DFT results

Within HSE, Ba2ZnN2 (No. 139) is found to have an average volume per atom of 22.5 Å3/atom. Experimentally, Ba2ZnN2 (I4/mmm) has a volume of 22.51 Å³/atom (diffraction). Within r2SCAN+rVV10, InSi2P (No. 25) is found to have an average volume per atom of 22.6 Å3/atom. Within r2SCAN+rVV10, AuScTe2 (R-3m) (no spin) is found to have an average volume per atom of 31.9 Å3/atom. Y3ONS2 (C2/m) was studied in HSE, where its average volume per atom equals 19.3 Å3/atom. Within rev-vdW-DF2, Hg3S2O7 (No. 15) is found to have an average volume per atom of 16.9 Å3/atom. RbHg2AlTe4 (No. 152) was studied in r²SCAN, where its average volume per atom equals 37.3 Å3/atom. Within r²SCAN, Mn4FeTe5 (R-3m) is found to have an average volume per atom of 24.1 Å3/atom. IrBe (No. 221) was studied in r²SCAN, where its average volume per atom equals 10.8 Å3/atom.